DFT results

Zr<sub>3</sub>Cu<sub>4</sub>Si<sub>2</sub> (P-62m, #189) by HISS → DOS within ~0.2 eV of E<sub>F</sub> 0.286 states/eV per atom
LiCaSeCl (R3m, #160) by HSE06 hybrid DFT → electron band mass 0.41 m_0
Sc<sub>5</sub>In<sub>3</sub>N<sub>8</sub> (R-3m, #166) by DFT (PBEsol) → atomic volume 11.7 Å^3/atom
Hf<sub>2</sub>Ti<sub>2</sub>CN<sub>3</sub> (Pmmm, #47), lattice fixed to that of Hf<sub>2</sub>Zr<sub>2</sub>CN<sub>3</sub> by DFT (PBEsol) → theoretical E<sub>g</sub> 0.00 eV
SrCuAsF (P4/nmm, #129), applied [100]–[001] shear of +3.38% by HSE06 hybrid DFT → softest optical mode frequency at q = 0 (negative if unstable) 63.50 cm-1
Cu<sub>2</sub>O (red copper oxide) (Pn-3m, #224), [111] axis strained uniaxially by +0.75% by DFT (PBEsol) → softest optical mode frequency at q = 0 (negative if unstable) 67.40 cm-1
HfMoPtS<sub>6</sub> (P3m1, #156) by HSE12 → theoretical E<sub>g</sub> 0.00 eV
As<sub>2</sub>Se<sub>3</sub> (diarsenic triselenide) (R-3m, #166) by N12-SX → theoretical E<sub>g</sub> 0.86 eV [experimental value: As2Se3 (amorphous): optical gap = 1.8 eV (approximate)]
LaYAl<sub>2</sub> (P4/mmm, #123) by PET-OMat-S (machine-learned potential) → Hill shear modulus 31.06 GPa, Hill-averaged Young's modulus 78.74 GPa, single-crystal elastic constant C11 70.72 GPa, single-crystal elastic constant C12 48.22 GPa, single-crystal elastic constant C13 48.01 GPa, single-crystal elastic constant C33 79.11 GPa
Cs<sub>2</sub>MgIBr<sub>3</sub> (Immm, #71) by evGW0@r2SCAN → theoretical E<sub>g</sub> 5.98 eV
InAl3N2P2 (P3m1) by r2SCAN meta-GGA → atomic volume 16.5 Å^3/atom
Bi<sub>4</sub>O<sub>7</sub> (P-1, #2), -1% biaxial strain parallel to (001) by MACE-MPA-0 (machine-learned potential) → atomic volume 15.9 Å^3/atom [experimental value: unstrained Bi4O7 (P-1): volume = 15.47 Å³/atom (diffraction)]
AlBiSe (P21/m) by DFT-LDA → softest optical mode frequency at q = 0 (negative if unstable) 48.71 cm-1
Cu2MgGeS2Te2 (Fmm2) by r2SCAN meta-GGA → softest optical mode frequency at q = 0 (negative if unstable) 56.85 cm-1
KRbO (P4/nmm, #129) by HSE06 hybrid DFT → atomic volume 24.3 Å^3/atom
Li<sub>4</sub>CuNI<sub>2</sub> (Immm, #71) by DFT (PBEsol) (remark: doubtful) → m<sub>h</sub>* (harmonic average over directions) 1.126 m_0
Pt3Pd (Cmmm) by r2SCAN meta-GGA → atomic volume 15.2 Å^3/atom
In<sub>3</sub>Bi<sub>2</sub> (P-3m1, #164) by SOGGA11 → DOS within ~0.2 eV of E<sub>F</sub> 0.434 states/eV per atom
Pd<sub>3</sub>In<sub>2</sub>Ge (P6/mmm, #191) by HSE06 hybrid DFT → formation enthalpy -0.47 eV atom⁻¹
MnCoNiTl (F-43m, #216) by SCAN (remark: doubtful: it includes the strain energy of another functional's geometry) → formation enthalpy 0.07 eV atom⁻¹
Cr<sub>2</sub>Ir (Cmcm, #63) by HSE06 hybrid DFT → DOS within ~0.2 eV of E<sub>F</sub> 0.534 states/eV per atom
SrMoO<sub>4</sub> (strontium molybdate(VI)) (R-3m, #166) by r2SCAN meta-GGA → ρ<sub>calc</sub> 5.666 g cm⁻³, mean nearest-neighbour distance 2.050 Å, cell length a 3.730 Å, c-axis lattice parameter 18.07 Å, average of the 2 shortest interatomic distances from the Mo site 1.844 Å [experimental value: SrMoO4 (scheelite, I41/a): density = 4.662 g/cm³]
MgCd2Ir2Ag (I4mm) by SevenNet-0 (machine-learned potential) (remark: doubtful: it relaxed to a cell whose proportions differ from the given one's by over 8%) → atomic volume 17.4 Å^3/atom
Ga<sub>3</sub>Al<sub>2</sub>N<sub>5</sub> (I-4m2, #119) by DFT (PBEsol) → atomic volume 11.0 Å^3/atom
La<sub>5</sub>YCl<sub>6</sub> (Cm, #8) by rVV10 → B<sub>0</sub> 23 GPa
NbRhCo<sub>4</sub> (F-43m, #216) by LDA (VWN) → DOS within ~0.2 eV of E<sub>F</sub> 1.670 states/eV per atom, electron spin polarization in an energy window around E<sub>F</sub> -62.08 %, maximum site-projected spin moment 1.359 Bohr magnetons
NbIrNiAl (F-43m) by PET-OMat-S (machine-learned potential) → atomic volume 14.6 Å^3/atom
W2SeS2Te (Cm) by HSE12s → theoretical E<sub>g</sub> 0.76 eV
Zr<sub>2</sub>WGe<sub>2</sub>Si<sub>4</sub> (C222, #21) by r2SCAN meta-GGA → electron-phonon coupling constant λ 0.280, average distance an electron travels between collisions at 300 K 12.39 nm
Cs<sub>2</sub>CaMgAs<sub>2</sub> (P-4m2, #115) by DFT (PBEsol) → static k value 12.4
MnS2 (R-3m) by rVV10 → theoretical E<sub>g</sub> 0.00 eV [experimental value: MnS2 (Pa-3): band gap = 2.0 eV (approximate value quoted from Zhou et al.)]
CdSiS3 (R-3) by DD-RSH-CAM → theoretical E<sub>g</sub> 2.52 eV